Calculated properties

r²SCAN predicts that BaBiAs2 (space group C2/m) has a cell volume per atom of 31 Å³/atom.
r²SCAN predicts that Bi2TaO5F (space group Pc) has a cell volume per atom of 14 Å³/atom.
r²SCAN+rVV10 predicts that AgBa2GaO4 (space group P4/mmm) has a cell volume per atom of 16 Å³/atom.
r²SCAN+rVV10 gives BrF<sub>2</sub> (space group P1) a cell volume per atom of 18 Å³/atom.
r²SCAN+rVV10 predicts that CuF<sub>3</sub>Li<sub>4</sub>O<sub>2</sub> (space group C2/m) has a cell volume per atom of 8 Å³/atom.
r²SCAN predicts that Na<sub>2</sub>ScTl (space group Fm-3m) has a cell volume per atom of 24 Å³/atom.
r²SCAN+rVV10 predicts that Al<sub>2</sub>As<sub>4</sub>CdGe (space group I-42m) has a cell volume per atom of 24 Å³/atom.
r²SCAN gives RbNi2AsP (space group P4/nmm) a cell volume per atom of 20 Å³/atom.
r²SCAN+rVV10 predicts that Ac<sub>2</sub>INO<sub>5</sub> (space group P4bm) has a cell volume per atom of 18 Å³/atom.
r²SCAN+rVV10 gives AcPtSb (space group F-43m) a cell volume per atom of 29 Å³/atom.
Experimentally, ErNaS2 (R-3m) has a volume of 22.37 Å³/atom (diffraction). r²SCAN gives ErNaS<sub>2</sub> (space group R-3m) a cell volume per atom of 22 Å³/atom.
PBE predicts that Cs<sub>4</sub>Na<sub>2</sub>Se<sub>3</sub> (space group Cmcm) has a cell volume per atom of 44 Å³/atom.